orthorhombic BaZrGe2O7 (Imma) by PBEsol => mass per unit volume 6.261 g/cm3, mean nearest-neighbor separation 1.983 Å, a-axis lattice constant 6.835 Å, length of lattice vector b 7.228 Å, c lattice constant 10.43 Å, average distance from the Zr site to its 2 nearest neighbors 1.985 Å
WMoIrPt (Pmm2), -2% uniaxial strain along [001] by SCAN => cell volume per atom 14.4 Å^3/atom
rhombohedral SrZrPd2Bi2 (R3m), -0.5% uniaxial deformation along [1-100] by PBEsol => strain energy per atom 0.205 meV per atom, longitudinal stress in uniaxial tension (+) or compression (−) -0.454 GPa
hexagonal CoCu (P6_3/mmc) by PBE => Drude plasma energy ħω_p along the c axis 5.699 eV, directionally averaged resistivity–mean free path product 6.578 10⁻¹⁶ Ω m², ab-plane ρ × λ 5.879 10⁻¹⁶ Ω m², c-axis resistivity–mean free path product 8.631 10⁻¹⁶ Ω m²
tetragonal SiZr2TiO8 (P-4m2) by MACE-MPA-0 (machine-learned potential) (remark: without LO-TO splitting) => top zone-centre optical mode 690 cm-1
tetragonal SrCo2ZrO6 (P4/mmm), at a pressure of 12 GPa by PBEsol => cell volume per atom 9.5 Å^3/atom
α-lead(II) fluoride, under biaxial strain of +0.5% in the (010) plane by PBEsol => a-axis lattice constant 6.440 Å, length of lattice vector b 3.848 Å, c lattice constant 7.702 Å, mass per unit volume 8.533 g/cm3, mean nearest-neighbor separation 2.424 Å, shortest Pb nearest-neighbour distance 2.412 Å; vs experiment: PbF2 (Pnma): a = 6.44, b = 3.899, c = 7.651 Å (diffraction, on the paper's own axes); unstrained PbF2 (orthorhombic, Pnma): density = 8.24 g/cm³ (298 K)
rocksalt scandium arsenide (Fm-3m) by LDA => cell volume per atom 19.2 Å^3/atom; vs experiment: volume = 20.39 Å³/atom (diffraction)
WMoS4 (Pm) by PBEsol => computed electronic band gap 0.00 eV; vs experiment: WMoS4 (alloy, P63/mmc): band gap = 1.4 eV (photoluminescence at ambient conditions)
cubic iron monoaluminide (Pm-3m), under biaxial strain of +2.4% in the (001) plane by PBE (remark: without LO-TO splitting) => top zone-centre optical mode 335 cm-1
trigonal TaNbCN (P3m1) by PBE => cell volume per atom 13.6 Å^3/atom
monoclinic calcium zirconium oxide (Cm), under biaxial strain of -0.8% in the (010) plane by r2SCAN => longest Zr bond length in the first coordination shell 2.273 Å, out-of-plane strain normal to (010) 0.822 %
monoclinic Mo4S7Se (Pm), under biaxial strain of -4.5% in the (001) plane by GFN1-xTB (tight binding) (remark: doubtful: it relaxed to a cell whose proportions differ from the given one's by over 8%) => strain energy per atom 45.79 meV per atom, mean in-plane stress σ∥ (positive = tensile) -9.665 GPa
hexagonal TaReS4 (P-6m2) by PBE+D3(BJ) => magnetic moment per atom 0.04 μB per atom
orthorhombic SrCaO2 (Pnma) by MACE-MPA-0 (machine-learned potential) (remark: without LO-TO splitting) => top zone-centre optical mode 540 cm-1
tetragonal Th2PO2I (P4mm) by PBEsol => electron effective mass m* 0.31 mₑ
cubic TaMg (Pm-3m) by MACE-MPA-0 (machine-learned potential) => cell volume per atom 18.5 Å^3/atom
orthorhombic HfF2I2 (Cmmm), at a pressure of 1.5 GPa by PBE+D3(BJ) => lowest optical-branch frequency at the BZ center (negative for an imaginary mode) 35.61 cm-1
MgZnO2 (R3m), +2.4% biaxial strain in the (0001) plane by revPBE+D3 => strain energy per atom 9.610 meV per atom, mean in-plane stress σ∥ (positive = tensile) 4.997 GPa
trigonal Cs2Bi2Fe2O7 (P-3m1) by PBE+U => magnetic moment per atom 0.00 μB per atom
orthorhombic Ba2FeVO6 (Pmm2) by PBEsol => a-axis lattice constant 3.878 Å, length of lattice vector b 8.051 Å, c lattice constant 3.983 Å, mass per unit volume 6.376 g/cm3, mean nearest-neighbor separation 2.042 Å, shortest V nearest-neighbour distance 1.718 Å
monoclinic TaRuO4 (P2_1/c) by PBE => magnetic moment per atom 0.16 μB per atom
PtCu5Al2 (R-3m) by LDA => electronic DOS in a window of about ±0.2 eV centered on the Fermi energy 0.271 states/eV per atom
tetragonal SnSi7 (P-4m2) by PBEsol => Hill-averaged shear modulus GH 52.90 GPa, Young's modulus (Voigt–Reuss–Hill average) 131.3 GPa, C11 161.9 GPa, C12 34.20 GPa, C13 57.26 GPa